Calculated properties

Sc8Zr4ReCo2InSi2 in Immm was studied in r2SCAN, where its volume per atom equals 20.5 Å3/atom. monoclinic Ba4Ta2Se9 in C2/c was studied in r2SCAN, where its volume per atom equals 31.7 Å3/atom. orthorhombic BaAl4O7 in Pnma was studied in r2SCAN, where its volume per atom equals 13.5 Å3/atom. trigonal ScHfAu2N in P3m1 was studied in r2SCAN, where its volume per atom equals 16.4 Å3/atom. monoclinic Ca4NiAu7 in Pm was studied in r2SCAN, where its volume per atom equals 21.7 Å3/atom. Within r2SCAN+rVV10, triclinic LiCuP6O16 in P1 is found to have a volume per atom of 11.7 Å3/atom. Within r2SCAN, orthorhombic WNiP2 in Pmn21 is found to have a volume per atom of 13.6 Å3/atom. Within r2SCAN, Cu4Ge in I4/m is found to have a volume per atom of 12.2 Å3/atom. Zn3IO6 in R3 was studied in r2SCAN, where its volume per atom equals 11.9 Å3/atom. Within r2SCAN, monoclinic Hf5TaC4 in C2/m is found to have a volume per atom of 14.4 Å3/atom. Experimentally, Sr2RuH6 (Fm-3m) has a volume of 12.19 Å³/atom (diffraction). cubic Sr2RuH6 in Fm-3m was studied in r2SCAN, where its volume per atom equals 12.2 Å3/atom. hexagonal PbBe3Al2O7 in P63mc was studied in r2SCAN, where its volume per atom equals 9.0 Å3/atom. HfReO4(AsO4) in P21/m was studied in r2SCAN+rVV10, where its volume per atom equals 17.6 Å3/atom. Within r2SCAN, trigonal Ba3Ti14N21 in P3 is found to have a volume per atom of 13.0 Å3/atom. Within r2SCAN+rVV10, hexagonal Al3SbBr6 in P63 is found to have a volume per atom of 33.1 Å3/atom. Within r2SCAN, trigonal RbSc15O4 in P-3m1 is found to have a volume per atom of 19.9 Å3/atom. Within r2SCAN, orthorhombic Al2CS in Pna21 is found to have a volume per atom of 15.2 Å3/atom. orthorhombic Cs4RbBiNbO3 in Cmc21 was studied in r2SCAN+rVV10, where its volume per atom equals 39.0 Å3/atom. Within r2SCAN, triclinic GdAg8Hg15CdGa7S32 in P1 is found to have a volume per atom of 24.1 Å3/atom. tetragonal TiNb3SiS4 in I4/mcm was studied in r2SCAN, where its volume per atom equals 30.8 Å3/atom. tetragonal Cs2ScCuP2 in P-4m2 was studied in r2SCAN+rVV10, where its volume per atom equals 27.0 Å3/atom. rhombohedral NaSiB3 in R-3m was studied in r2SCAN, where its volume per atom equals 11.8 Å3/atom. tetragonal CaSb2O4 in P42/mbc was studied in HSE06, where its volume per atom equals 19.0 Å3/atom. cubic Nb6GeTe in Pm-3 was studied in r2SCAN, where its volume per atom equals 17.7 Å3/atom. rhombohedral Tl2Hf5N4 in R-3m was studied in r2SCAN, where its volume per atom equals 15.0 Å3/atom. Within PBEsol, triclinic K2Ni3O7 in P-1 is found to have a volume per atom of 12.3 Å3/atom. Within r2SCAN, tetragonal Ba2HfSnO6 in P4/mmm is found to have a volume per atom of 14.3 Å3/atom. Within r2SCAN, Ba2CuO(PO4) in Pbcm is found to have a volume per atom of 16.9 Å3/atom. Within OFR2, orthorhombic HfTiRuIr in Cmcm is found to have a volume per atom of 16.0 Å3/atom. Within r2SCAN, monoclinic Sr11GdBi11Cu12MgS36 in Pm is found to have a volume per atom of 22.4 Å3/atom. Within r2SCAN+U, monoclinic FeAl12Mo11O36 in Cm is found to have a volume per atom of 11.9 Å3/atom. Within r2SCAN, Hf3Ir2ZnSb4 in I-42d is found to have a volume per atom of 20.5 Å3/atom.